First-principles data

compound	symmetry	case	theory	remark	result	lab value
CrAsSe₄	P2/m	sheet, 1 layer thick	rev-vdW-DF2	-	magnetic moment 0.33 μB/atom	-
Ba5Si3	P4/ncc	-	PBEsol	doubtful: the average over energy may be far from the value at the Fermi level itself, and can even change the other way	density of states within about 0.4 eV of the Fermi level 0.651 states/eV per atom	-
(100) In₂GaN₃ surface	I-4m2	5.2-Å-thick slab	PBE	-	ionization potential 5.14 eV	-
(100) CoNiCu surface	Imm2	3.7-Å-thick slab	optB88-vdW	-	work function 4.24 eV	-
AlIn₂GaAs₃P	Cm	-	MS2	doubtful: it includes the strain energy of another functional's geometry	formation energy -0.35 eV/atom	-
Pd3Ru2PtSi3	Amm2	-	LAK	doubtful: it includes the strain energy of another functional's geometry	formation energy -0.46 eV/atom	-
Sn₃Ge₅	P-43m	neutral Sn vacancy, 32-atom simulation cell	optB88-vdW	-	density of states within about 0.4 eV of the Fermi level 0.288 states/eV per atom	-
Na₄Zn₂SnGeO₈	P-1	-	MACE-MPA-0+D3(BJ) (machine-learned potential)	-	formation energy -1.84 eV/atom	-
(110) MoOS surface	F-43m	5.9-Å-thick slab	PBE	-	mean distance to the nearest neighbour 2.184 Å; distance between the film's outermost nuclei 4.561 Å; shortest distance between two atoms 2.000 Å	-
Hg₂ZnTe₃	Cm	Al incorporated on the Zn sublattice, 1 out of 5	PBE	-	lattice constant a 7.988 Å; lattice constant b 13.84 Å; lattice constant c 4.578 Å; mean distance from the doped site to its 4 nearest neighbours 2.685 Å; change in volume per atom 0.925 %	-
SnP	-	(100) film, thickness of about 12 Å, with substitution of the outermost Sn by Ge	rev-vdW-DF2	-	work function 5.29 eV	-
(001) β-Ag₂Te surface	P2₁/c	15.2-Å-thick slab	r2SCAN	-	surface energy 0.42 J/m2	-
NaZnSb	P4/nmm	Au incorporated on the Zn sublattice, 1 out of 8	PBEsol	-	substitution energy -0.09 eV	-
Cu3Sn	Pmmn	(100) surface, 6.5 Å film	PBEsol	-	density of states within about 0.2 eV of the Fermi level 0.381 states/eV per atom	-
SnGeSb4Te8	Cm	sheet, 1 layer	MACE-MPA-0+D3(BJ) (machine-learned potential)	-	formation energy -0.09 eV/atom	-
BeZnSnGeP4	I-4	(100) surface, 10.8 Å film	PBEsol	-	surface energy 1.07 J/m2	-
(100) monoclinic CoGe surface	C2/m	17.1-Å-thick slab	PBE	doubtful: it includes the strain energy of another functional's geometry	surface energy 1.63 J/m2	-
(100) Ga₅As₄Sb surface	Imm2	8.2-Å-thick slab	PBEsol	-	mean distance to the nearest neighbour 2.470 Å; distance between the film's outermost nuclei 7.085 Å; shortest distance between two atoms 2.441 Å	-
Hf₂ZrSTe₅	Cm	-	optB88-vdW	doubtful: it includes the strain energy of another functional's geometry	formation energy -1.06 eV/atom	-
CoNiGe₂Si₂	R-3m	-	PET-OMat-S (machine-learned potential)	-	shear modulus (Hill average) 39.92 GPa; Young's modulus (Hill average) 109.4 GPa; elastic constant C11 194.7 GPa; elastic constant C12 109.8 GPa; elastic constant C13 116.0 GPa; elastic constant C33 187.1 GPa	-
(11-20) CaMgTe₂ surface	P3m1	4.7-Å-thick slab	PBEsol	-	surface energy 0.17 J/m2	-
C54 TiSi2	Fddd	-	PBE	-	formation energy -0.56 eV/atom	formation enthalpy -160 kJ/mol (mass spectrometry)
NbC	P6₃/mmc	-	PBEsol	-	volume 10.9 Å³/atom	NbC (Fm-3m): volume 11.16 Å³/atom (diffraction)
MoReS₂Te₂	Imm2	-	r2SCAN	-	lattice constant a 7.035 Å; lattice constant b 7.355 Å; lattice constant c 10.29 Å	-